We ran TASK on CsTlCu2Br3Cl (P1, no. 1) (-2.4% biaxial strain parallel to (001)) and found that its computed smallest direct gap is 3.625 eV.
When InAl3Ga2N6 (Cm) (+3% biaxial strain in the (001) plane, other dimensions held) is calculated with HSEsol, the computed smallest direct gap is 3.163 eV.
As measured, MgF2 (P42/mnm) has a band gap of 12.4 eV (reflectance). When rutile MgF2 (P42/mnm) (started as Pnnm) is calculated with evGW0@r2SCAN, the computed smallest direct gap is 12.38 eV.
We ran HSE06 on wolframite-type ScTaO4 (P2/c) (-3% uniaxial strain along [010]) and found that its computed smallest direct gap is 5.774 eV, its energy relative to the unstrained cell is 6.174 meV/atom and its uniaxial stress, positive in tension is -5.673 GPa.
When LiAlTe2 (I4/mcm, no. 140) is calculated with HSE06, the computed smallest direct gap is 1.864 eV.
When AgZnAlS3 (Cm, no. 8) is calculated with HSE06, the computed smallest direct gap is 2.539 eV.
In the lab, unstrained GeBi4Te7 (P-3m1) shows a band gap of 0.21 eV (electrical resistivity). We ran HSE06 on GeBi4Te7 (P-3m1, no. 164) (uniaxial strain ε = -2.4% along [11-20]) and found that its computed smallest direct gap is 0.932 eV.
We ran HSE06 on Zn2CdHgS3Se (Pm) (+2.4% biaxial strain in the (001) plane, other dimensions held) and found that its computed smallest direct gap is 1.419 eV, its energy relative to the unstrained cell is 11.52 meV/atom and its mean in-plane stress, positive in tension is 3.112 GPa.
When YSc2AlN4 (R-3m) (at 3 GPa) is calculated with HSE06, the computed smallest direct gap is 2.325 eV.
When In2GaAs2Sb (Cm) is calculated with HISS, the computed smallest direct gap is 0.447 eV.
When AcKSe2 (R-3m) (-3% biaxial strain in the (0001) plane, other dimensions held) is calculated with TASK, the computed smallest direct gap is 3.986 eV.
We ran r2SCAN on MgZnSe2 (P3m1, no. 156) (P = 4.5 GPa) and found that its computed smallest direct gap is 2.516 eV.
We ran LAK on GePb2Si2C4Sn (P1, no. 1) (uniaxial strain ε = -1% along [001]) and found that its computed smallest direct gap is 1.057 eV.
Measurements on BaSe3 (P-421m) at ambient pressure find a smallest direct gap of 1.7 eV (powder, optical absorption edge). We ran optB88-vdW on BaSe3 (P-42_1m, no. 113) (P = 1.5 GPa) and found that its computed smallest direct gap is 1.133 eV.
Measurements on WO3 (P21/c) find a smallest direct gap of 3.5 eV (direct optical gap, photoelectrochemical). We ran DSH on tetragonal WO3 (P4/ncc, no. 130) and found that its computed smallest direct gap is 3.013 eV.
When inverse spinel Cd2SnO4 (Imma) is calculated with PBE0, the computed smallest direct gap is 2.592 eV.
We ran DD-RSH-CAM on CdAlSbS (R3m, no. 160) and found that its computed smallest direct gap is 1.205 eV.
When SrMoO4 (Cmcm, no. 63) is calculated with HSE06, the computed smallest direct gap is 5.404 eV.
We ran HSE06+D3(BJ) on Sn2TiS2Se4 (P3m1, no. 156) and found that its computed smallest direct gap is 1.000 eV.
When HfO2 (phase not stated) is measured, the smallest direct gap is 5.9 eV. When ferroelectric orthorhombic HfO2 is calculated with r2SCAN, the computed smallest direct gap is 5.163 eV.
When SnPAsO6 (P312) (on the lattice of SnVAsO6) is calculated with HISS (remark: doubtful), the computed smallest direct gap is 2.344 eV.
We ran HSE06 on Ag3TaSe2Te2 (Cmm2, no. 35) and found that its computed smallest direct gap is 2.526 eV.
When Mg2OS (Pmmn, no. 59) is calculated with DD-PBE0, the computed smallest direct gap is 4.884 eV.
When Cd3MoN4 (Pmn2_1, no. 31) is calculated with HISS, the computed smallest direct gap is 3.115 eV.
When BaSrYAsO6 (F-43m, no. 216) is calculated with DD-PBE0, the computed smallest direct gap is 6.389 eV.
When LiTiRuBi (F-43m, no. 216) is calculated with PBEsol, the computed smallest direct gap is 1.084 eV.
We ran DSH on Ag2CdThTe4 (P2/m, no. 10) and found that its computed smallest direct gap is 1.347 eV.
When Ga3PAs2 (Pmm2, no. 25) is calculated with HSE06, the computed smallest direct gap is 1.768 eV.
We ran B1WC on NaClF (I4/mmm) and found that its computed smallest direct gap is 3.680 eV.
We ran r2SCANh on Hf2SnSSe5 (Cm, no. 8) (uniaxial strain ε = +1% along [010]) and found that its computed smallest direct gap is 1.234 eV.
When Bi2ScAlO6 (R3, no. 146) (-0.75% biaxial strain parallel to (0001)) is calculated with r2SCAN+D3(BJ), the computed smallest direct gap is 3.476 eV.
When Sr2Ga2O5 (C2/m) (on the lattice of Sr2In2O5) is calculated with r2SCAN, the computed smallest direct gap is 1.836 eV.